Simulation summary

According to PET-MAD-S 1.6 (machine-learned potential), InGaAsSb in No. 25 (-2.4% biaxial strain in the (001) plane) (remark: without LO-TO splitting) has a highest zone-center phonon frequency of 233 cm-1. At the LDA level, CaGaGeH in No. 156 (-1% biaxial strain in the (0001) plane) (remark: doubtful: the gap is so narrow that the bands may be inverted) shows a hole mass (harmonic mean over directions) of 0.245 m_e. At the HSE06 level, InGaN2 in R3m shows a computed smallest direct gap of 1.095 eV. Experimentally, In0.5Ga0.5N (alloy, wurtzite, P63mc) has a band gap of 1.75 eV (film, 295 K, optical absorption). At the SevenNet-0 (machine-learned potential) level, Al2AsSb in R3m (+2.4% biaxial strain in the (10-10) plane) shows a lowest optical phonon at the zone centre (negative if imaginary) of 65.75 cm⁻¹.